{"formula": "B1 ZnO", "xc": "DFT-PBEsol", "transverse speed of sound in a polycrystal [km/s]": 3.163, "elastic Debye temperature [K]": 494.4, "expt.": "ZnO (P63mc): Debye temperature 416 K; ZnO (ZnO structure, P63mc): transverse speed of sound 2.8 km/s (polycrystal)"}
{"formula": "wurtzite InP", "sg": "P63mc", "xc": "DFT-PBE", "hole mass (harmonic mean over directions) [m_e]": 0.162, "expt.": "InP (P63mc): hole mass 0.81 m_e (nanostructure, along c, magneto-photoluminescence up to 29 T)"}
{"formula": "MgGeN2", "sg": "No. 160", "xc": "PET-OMAD-S (machine-learned potential)", "bulk modulus [GPa]": 137}
{"formula": "AlBP2", "sg": "No. 160", "case": "under biaxial strain of -1.5% in the (11-20) plane, other dimensions fixed", "xc": "DFT-PBEsol", "energy relative to the unstrained cell [meV/atom]": 7.085, "mean in-plane stress, positive in tension [GPa]": -4.689}
{"formula": "InGaAlN3", "sg": "No. 156", "case": "(0001)-plane biaxial strain: -2.4%", "xc": "HSE06@PBE", "calculated smallest direct gap [eV]": 1.886}
{"formula": "AgCuIn2", "sg": "No. 156", "xc": "DFT-PBEsol", "energy of formation [eV/atom]": 0.15}
{"formula": "ordered In0.75Al0.25P", "sg": "No. 115", "xc": "DFT-PBEsol", "shear modulus (Hill average) [GPa]": 35.01, "Young's modulus (Hill average) [GPa]": 90.29, "elastic constant C11 [GPa]": 126.4, "elastic constant C12 [GPa]": 32.92, "elastic constant C13 [GPa]": 56.09}
{"formula": "half-Heusler ScAuSn", "sg": "No. 216", "xc": "DFT-PBEsol", "lowest optical phonon at the zone centre (negative if imaginary) [cm⁻¹]": 153.1, "mean lattice thermal conductivity at 300 K [W/(m K)]": 11.26, "mean lattice thermal conductivity at 300 K with a single isotope of each element [W/(m K)]": 11.37, "expt.": "thermal conductivity 11 W/(m K) (polycrystal, 295 K, less the electrons' part, flash diffusivity with Dulong-Petit heat capacity)"}